First-principles data

DFT (PBEsol) gives a neutral O vacancy (site 3 of 12) in molybdenum trioxide (P1) (periodic cell with 32 atoms) a theoretical largest spacing between adjacent energy levels near the Fermi level of 1.176 eV and a theoretical E_gap (HOMO-LUMO) of 0.000 eV. In experiments on undoped MoO3 (orthorhombic alpha-MoO3, Pnma), the band gap is 3.2 eV.

HSE06 hybrid DFT predicts that a neutral Sr vacancy in Sr2OsO6 (P-3) (periodic cell with 27 atoms) has a theoretical largest spacing between adjacent energy levels near the Fermi level of 1.998 eV and a theoretical E_gap (HOMO-LUMO) of 1.998 eV.

HSE06 hybrid DFT predicts that a neutral O vacancy (site 2 of 2) in Cd2HfSnO6 (R3) (periodic cell with 30 atoms) (remark: doubtful: a label or description may not fit the structure that was computed) has a theoretical largest spacing between adjacent energy levels near the Fermi level of 2.231 eV and a theoretical E_gap (HOMO-LUMO) of 2.231 eV.

r2SCANh predicts that a neutral Ca-on-Pt antisite defect in CaNiPt3O8 (R-3m) (periodic cell with 26 atoms) has a theoretical largest spacing between adjacent energy levels near the Fermi level of 1.017 eV, a theoretical E_gap (HOMO-LUMO) of 0.373 eV, a net spin magnetization integrated over the cell of 4 Bohr magnetons and a largest single-site spin moment (m_max) of 1.749 Bohr magnetons.

N12-SX gives Te incorporated on the S sublattice (site 1 of 2) in Ag2In2S3Se (C2) (1 out of 12) a theoretical largest spacing between adjacent energy levels near the Fermi level of 1.271 eV and a theoretical E_gap (HOMO-LUMO) of 1.271 eV.

PBE0+SOC gives N incorporated on the Sb sublattice in indium antimonide (P3m1) (1 out of 18) (remark: doubtful: the run may have ended in a false, metastable or unconverged electronic or spin state) a theoretical largest spacing between adjacent energy levels near the Fermi level of 0.501 eV and a theoretical E_gap (HOMO-LUMO) of 0.501 eV. In experiments on undoped InSb (zinc blende, F-43m), the band gap is 0.23 eV (literature experimental data extrapolated to 0 K).

SCAN predicts that lutetium orthovanadate (C2/c) has a theoretical largest spacing between adjacent energy levels near the Fermi level of 2.847 eV and a theoretical E_gap (HOMO-LUMO) of 2.847 eV. In the lab, LuVO4 (I41/amd) shows a band gap of 3.79 eV (normal-incidence reflectance maximum).

HSE06 hybrid DFT gives a neutral O interstitial in SrSbAsO6 (P312) (27-atom cell) a theoretical largest spacing between adjacent energy levels near the Fermi level of 4.334 eV and a theoretical E_gap (HOMO-LUMO) of 4.334 eV.